{"compound": "Sc8AlInSe2S4", "space_group": "C2/m, #12", "method": "HISS", "calculated band gap Eg [eV]": 0.00}
{"compound": "WTiO4(110) surface", "space_group": "I41md, #109", "system": "7.1 Å thin film", "method": "PBEsol", "surface formation energy [J/m²]": 1.06}
{"compound": "AuCoO2(11-20) surface", "space_group": "R-3m, #166", "system": "12.9 Å thin film", "method": "HISS", "remark": "doubtful: it includes the strain energy of another functional's geometry", "surface formation energy [J/m²]": 1.25}
{"compound": "CsNaSb(100) surface", "space_group": "I4/mmm, #139", "system": "5.5 Å thin film", "method": "r²SCAN", "DOS near EF (about ±0.2 eV) [states/eV per atom]": 0.472}
{"compound": "ZnB2C8N8", "space_group": "P-3m1, #164", "system": "2D slab, N = 2 layers", "method": "HSE06+D3", "calculated band gap Eg [eV]": 6.52}
{"compound": "MgZr3Rh4", "space_group": "R-3m, #166", "method": "HSE06", "remark": "doubtful: it includes the strain energy of another functional's geometry", "formation enthalpy [eV atom⁻¹]": -0.97}
{"compound": "BaCuSeF(100) surface", "space_group": "P4/nmm, #129", "system": "6.2 Å thin film", "method": "HSE06", "ionization potential [eV]": 3.84, "expt.": "BaCuSeF (P4/nmm): ionisation energy = 5.17 eV (film, XPS/UPS)"}
{"compound": "Ti2In", "space_group": "I4/mmm, #139", "method": "LDA", "DOS near EF (about ±0.4 eV) [states/eV per atom]": 1.020}
{"compound": "WSn3S5Se3", "space_group": "Cm, #8", "method": "PBEsol", "DOS near EF (about ±0.4 eV) [states/eV per atom]": 0.408}
{"compound": "Ti3Nb3GeSi2(10-10) surface", "space_group": "P-62m, #189", "system": "17.7 Å thin film", "method": "r2SCAN+D3(BJ)", "surface formation energy [J/m²]": 3.04}
{"compound": "Pd2AuCu2", "system": "(001)-oriented film, ~9 Å thick ({110} of the parent tetragonal lattice)", "method": "r²SCAN", "work function Φ [eV]": 4.58}
{"compound": "Sc3ZrGa12", "space_group": "P4/mmm, #123", "system": "Cd_Sc center (site 2 of 2), site fraction 1/6", "method": "HSE06", "substitution energy [eV]": 3.07}
{"compound": "Zr2Ti3NbN6", "space_group": "Pmm2", "system": "neutral N vacancy (site 4 of 6), 48-atom cell, from the pure elements", "method": "HSE06", "remark": "doubtful: it includes the strain energy of another functional's geometry", "E_form [eV]": 2.44}
{"compound": "La2Pd2Ge(100) surface", "space_group": "P4/mbm, #127", "system": "11.3 Å thin film", "method": "r2SCAN+D3(BJ)-ATM", "remark": "doubtful", "DOS near EF (about ±0.2 eV) [states/eV per atom]": 0.503}
{"compound": "La2SiGe", "space_group": "P21/m, #11", "method": "r²SCAN", "average volume per atom [Å3/atom]": 26.5}
{"compound": "HfTiTa2Ge2", "space_group": "I4mm, #107", "method": "r²SCAN", "average volume per atom [Å3/atom]": 17.7}
{"compound": "Zr2Ir3In2", "space_group": "R-3m", "method": "PBEsol", "formation enthalpy [eV atom⁻¹]": -0.61}
{"compound": "Ti3TaGa2C2(11-20) surface", "space_group": "P3m1, #156", "system": "4.6 Å thin film", "method": "HSE06", "DOS near EF (about ±0.2 eV) [states/eV per atom]": 0.422}
{"compound": "ZnCuO2", "space_group": "P4/mmm, #123", "method": "SevenNet-l3i5 (machine-learned potential)", "bulk modulus B [GPa]": 168}
{"compound": "Rb2Sb2Al2O7", "space_group": "P-3m1", "system": "(10-11) surface, 12.7 Å film", "method": "r²SCAN", "surface formation energy [J/m²]": 0.89}
{"compound": "TiV6Mn2(100) surface", "space_group": "C2/m, #12", "system": "8.8 Å thin film", "method": "r²SCAN", "surface formation energy [J/m²]": 3.35}
{"compound": "Cu2CdGeSTe3", "space_group": "Cm", "system": "(010) surface, 4.2 Å film", "method": "HSE06", "ionization potential [eV]": 5.75}
{"compound": "YHfNi2Al4", "space_group": "Amm2, #38", "method": "PBEsol", "average volume per atom [Å3/atom]": 16.1}
{"compound": "Mn3Rh2Pt(10-10) surface", "space_group": "P-3m1, #164", "system": "11.1 Å thin film", "method": "vdW-DF2", "DOS near EF (about ±0.2 eV) [states/eV per atom]": 0.864, "electron spin polarization in an energy window around EF [%]": 39.83, "maximum local spin moment [μ_B]": 4.188}